Simulation summary

- IrNi [I4_1/amd]: GGA-PBEsol elastic constant C13 237.1 GPa, elastic constant C33 505.9 GPa, elastic constant C44 187.6 GPa, Poisson's ratio (Hill average) 0.295, longitudinal speed of sound in a polycrystal 5.500 km/s, transverse speed of sound in a polycrystal 2.965 km/s
- ordered SnS0.2Se1.8 [P3m1]: r2SCAN+D3(BJ) elastic constant C13 12.06 GPa, elastic constant C33 27.87 GPa, elastic constant C44 9.03 GPa, Poisson's ratio (Hill average) 0.244
- HfSn2S2Se4 [P3m1]: rev-vdW-DF2 elastic constant C13 12.25 GPa, elastic constant C33 31.08 GPa, elastic constant C44 8.96 GPa, Poisson's ratio (Hill average) 0.245
- SrLiBi [P-6m2]: HSE elastic constant C13 7.20 GPa, elastic constant C33 66.40 GPa, elastic constant C44 13.71 GPa, Poisson's ratio (Hill average) 0.212, longitudinal speed of sound in a polycrystal 3.260 km/s, transverse speed of sound in a polycrystal 1.970 km/s
- CaAuAs [P-6m2]: r²SCAN elastic constant C13 23.34 GPa, elastic constant C33 92.41 GPa, elastic constant C44 19.00 GPa, Poisson's ratio (Hill average) 0.320, longitudinal speed of sound in a polycrystal 3.749 km/s, transverse speed of sound in a polycrystal 1.931 km/s
- CsLiZnTe2 [I-4m2]: WC elastic constant C13 14.15 GPa, elastic constant C33 32.73 GPa, elastic constant C44 15.23 GPa, Poisson's ratio (Hill average) 0.233, longitudinal speed of sound in a polycrystal 2.908 km/s, transverse speed of sound in a polycrystal 1.715 km/s
- CaLaMn4As4 [P4/mmm]: GGA-PBEsol elastic constant C13 73.66 GPa, elastic constant C33 102.5 GPa, elastic constant C44 44.28 GPa, largest spin moment on one atom 1.883 μB, Poisson's ratio (Hill average) 0.309, longitudinal speed of sound in a polycrystal 4.770 km/s
- LiGeBiTe3 [P3m1]: LDA elastic constant C13 26.48 GPa, elastic constant C33 60.21 GPa, elastic constant C44 25.34 GPa, Poisson's ratio (Hill average) 0.253, longitudinal speed of sound in a polycrystal 3.276 km/s, transverse speed of sound in a polycrystal 1.885 km/s
- BaIn2O4 [I4/mmm], in the unit cell of SrIn2O4: r2SCAN+D3(BJ) elastic constant C13 127.1 GPa, elastic constant C33 336.9 GPa, elastic constant C44 27.62 GPa, Poisson's ratio (Hill average) 0.361
- LaCuCdAs2 [P3m1]: r²SCAN elastic constant C13 33.97 GPa, elastic constant C33 80.13 GPa, elastic constant C44 8.80 GPa, Poisson's ratio (Hill average) 0.331
- Hf2RuNiBi2 [I-42d]: GGA-PBEsol elastic constant C13 87.51 GPa, elastic constant C33 222.4 GPa, elastic constant C44 56.04 GPa, Poisson's ratio (Hill average) 0.302, longitudinal speed of sound in a polycrystal 4.111 km/s, transverse speed of sound in a polycrystal 2.188 km/s
- PbGeSi4N8 [I-4]: GFN1-xTB (tight binding) elastic constant C13 118.8 GPa, elastic constant C33 238.6 GPa, elastic constant C44 92.83 GPa, Poisson's ratio (Hill average) 0.291, longitudinal speed of sound in a polycrystal 7.181 km/s, transverse speed of sound in a polycrystal 3.897 km/s
- Pd2CuIn [P4/mmm]: r²SCAN elastic constant C13 132.0 GPa, elastic constant C33 197.3 GPa, elastic constant C44 78.35 GPa, Poisson's ratio (Hill average) 0.334, longitudinal speed of sound in a polycrystal 4.634 km/s, transverse speed of sound in a polycrystal 2.314 km/s
- NiS2 [P-3m1]: r2SCAN+D3(BJ) elastic constant C13 32.17 GPa, elastic constant C33 38.53 GPa, elastic constant C44 18.12 GPa, Poisson's ratio (Hill average) 0.265
- Ca2PH [P4/nmm]: GGA-PBEsol elastic constant C13 19.93 GPa, elastic constant C33 156.2 GPa, elastic constant C44 32.38 GPa, Poisson's ratio (Hill average) 0.213, longitudinal speed of sound in a polycrystal 6.512 km/s, transverse speed of sound in a polycrystal 3.931 km/s
- CsIrS2 [R3m]: optB88-vdW elastic constant C13 40.78 GPa, elastic constant C33 116.8 GPa, elastic constant C44 32.86 GPa, Poisson's ratio (Hill average) 0.270, longitudinal speed of sound in a polycrystal 4.293 km/s, transverse speed of sound in a polycrystal 2.409 km/s
- MnFe5Cd4 [P4/mmm]: LDA elastic constant C13 137.7 GPa, elastic constant C33 181.2 GPa, elastic constant C44 91.45 GPa, largest spin moment on one atom 2.486 μB, magnetocrystalline anisotropy (positive for an easy axis) 0.039 meV/atom, magnetocrystalline anisotropy per volume (positive for an easy axis) 0.465 MJ/m³
- BaPb2Te3 [P-3m1]: r²SCAN elastic constant C13 29.75 GPa, elastic constant C33 57.16 GPa, elastic constant C44 33.82 GPa, Poisson's ratio (Hill average) 0.261, longitudinal speed of sound in a polycrystal 3.127 km/s, transverse speed of sound in a polycrystal 1.778 km/s
- Eu4MgIn3 [R-3m], in the unit cell of Ca4MgIn3: GGA-PBEsol elastic constant C13 14.92 GPa, elastic constant C33 101.2 GPa, elastic constant C44 17.84 GPa, largest spin moment on one atom 6.843 μB, Poisson's ratio (Hill average) 0.299, longitudinal speed of sound in a polycrystal 3.106 km/s
- H4GeNI3 [R3]: rev-vdW-DF2 (remark: doubtful: it relaxed to a cell whose proportions differ from the given one's by over 8%) elastic constant C13 7.41 GPa, elastic constant C33 9.43 GPa, elastic constant C44 6.33 GPa, median energy of the optical transitions 3.141 eV, Poisson's ratio (Hill average) 0.279
- 1T-TaTe2 [P-3m1]: BEEF-vdW elastic constant C13 10.00 GPa, elastic constant C33 24.90 GPa, elastic constant C44 8.24 GPa, Poisson's ratio (Hill average) 0.225
- Al6Si5 [R-3c], on the lattice of Al6Ge5: r²SCAN elastic constant C13 30.66 GPa, elastic constant C33 158.4 GPa, elastic constant C44 44.68 GPa, Poisson's ratio (Hill average) 0.207, longitudinal speed of sound in a polycrystal 7.682 km/s, transverse speed of sound in a polycrystal 4.668 km/s
- Fe8Si [I4/mmm], spins ferromagnetic: GGA-PBEsol elastic constant C13 109.8 GPa, elastic constant C33 360.0 GPa, elastic constant C44 187.6 GPa, largest spin moment on one atom 0.903 μB, Poisson's ratio (Hill average) 0.191, longitudinal speed of sound in a polycrystal 6.729 km/s
- Mg2BeCd3Se6 [P3m1]: r²SCAN elastic constant C13 38.30 GPa, elastic constant C33 99.53 GPa, elastic constant C44 14.31 GPa, Poisson's ratio (Hill average) 0.367, longitudinal speed of sound in a polycrystal 4.013 km/s, transverse speed of sound in a polycrystal 1.837 km/s
- Co2B [I4/mcm]: GGA-PBEsol elastic constant C13 202.2 GPa, elastic constant C33 368.8 GPa, elastic constant C44 120.8 GPa, largest spin moment on one atom 0.967 μB, Poisson's ratio (Hill average) 0.322, longitudinal speed of sound in a polycrystal 7.201 km/s; vs measured: ordered moment = 0.764 μB (for Co, saturation magnetization)
- K2NiCoH6 [P-3m1]: r²SCAN elastic constant C13 3.39 GPa, elastic constant C33 196.2 GPa, elastic constant C44 7.95 GPa, largest spin moment on one atom 0.872 μB, Poisson's ratio (Hill average) 0.268, longitudinal speed of sound in a polycrystal 4.659 km/s
- Fe2Co2In [R-3m]: r²SCAN elastic constant C13 85.81 GPa, elastic constant C33 267.2 GPa, elastic constant C44 60.05 GPa, largest spin moment on one atom 2.987 μB, orbital moment of the most magnetic element 0.049 μB, Poisson's ratio (Hill average) 0.294
- W2CoPt9 [P4/mmm]: r²SCAN elastic constant C13 223.1 GPa, elastic constant C33 374.0 GPa, elastic constant C44 135.7 GPa, largest spin moment on one atom 2.122 μB, Poisson's ratio (Hill average) 0.328, longitudinal speed of sound in a polycrystal 4.556 km/s
- WS2 [R-3m]: HSE06+D3(BJ) elastic constant C13 19.19 GPa, elastic constant C33 94.23 GPa, elastic constant C44 35.33 GPa, Poisson's ratio (Hill average) 0.128
- BaSrSbI [R3m]: r²SCAN elastic constant C13 14.68 GPa, elastic constant C33 30.85 GPa, elastic constant C44 13.81 GPa, Poisson's ratio (Hill average) 0.257, longitudinal speed of sound in a polycrystal 2.978 km/s, transverse speed of sound in a polycrystal 1.704 km/s
- SrLiSb [P63/mmc]: GGA-PBEsol elastic constant C13 20.53 GPa, elastic constant C33 48.63 GPa, elastic constant C44 31.54 GPa, Poisson's ratio (Hill average) 0.178, longitudinal speed of sound in a polycrystal 4.125 km/s, transverse speed of sound in a polycrystal 2.582 km/s
- HfN [P6_3/mmc], initialized in the NiAs-type phase: r²SCAN elastic constant C13 156.4 GPa, elastic constant C33 569.2 GPa, elastic constant C44 98.07 GPa, energy relative to the P63/mmc structure 337.3 meV/atom, Poisson's ratio (Hill average) 0.271, longitudinal speed of sound in a polycrystal 5.779 km/s; vs measured: HfN (Fm-3m): Poisson's ratio = 0.28 (sound velocity)